According to DFT (r2SCAN), Cd5S3Se2 [R3m] (+2% biaxial strain in the (0001) plane) (remark: without LO-TO splitting) has a maximum zone-center phonon frequency (no LO-TO splitting) of 285 cm⁻¹.
At the PET-OMAD-S (machine-learned potential) level, Ge2SiN4 [R3m] (+4.5% biaxial strain in the (11-20) plane, other dimensions held) shows an elastic strain energy of 69.09 meV per atom and a mean biaxial stress (tension positive) of 23.72 GPa.
According to DFT (r2SCAN), α-calcium fluoride ((111) in-plane biaxial strain of +1%) has a cell volume per atom of 14 Å^3/atom. Measurements on unstrained CaF2 (Fm-3m) find a volume of 13.59 Å³/atom (diffraction).
At the PET-OMat-S (machine-learned potential) level, a 2D sheet of Sb<sub>2</sub>SeTe<sub>2</sub> (biaxial in-plane strain ε = +2.4%) shows a frequency of the lowest Γ-point optical mode (negative values denote imaginary frequencies) of 45.56 cm⁻¹.